Sb2S3 in Pnma, -0.75% uniaxial strain along [010] by PBE+D3(BJ) → V/N 23 A^3/atom [experiment: unstrained Sb2S3 (Pnma): volume = 24.16 Å³/atom (diffraction)]
InB2N3 in Cm by vdW-DF-cx → N(E) within ~0.4 eV of EF 0.159 states/eV per atom
ZrPtS4 in P2/m, +1.5% uniaxial strain along [010] by vdW-DF-C09 → harmonic mean of the directional hole effective masses 0.493 m_0
2H-AgGaO2 by DFT-PBE → V/N 12 A^3/atom [experiment: AgGaO2 (Pna21): volume = 13.59 Å³/atom (293 K, diffraction)]
Sr2SnRuO6 in P4/mmm by DFT-PBEsol (remark: doubtful: it includes the strain energy of another functional's geometry) → formation enthalpy -2.1 eV atom⁻¹
CaSb2O6 in P-31m, on the lattice of PbSb2O6 by HSE06@PBE → calculated bandgap energy 4.3 eV [experiment: unstrained CaSb2O6 (P-31m): band gap = 5.0 eV (powder, optical)]
BaSrGe2O6 in P4/mmm by DFT-PBE → V/N 12 A^3/atom
CaCdZnTe3 in P3m1 by RPBE+D3 → CBM effective mass 0.12 m_0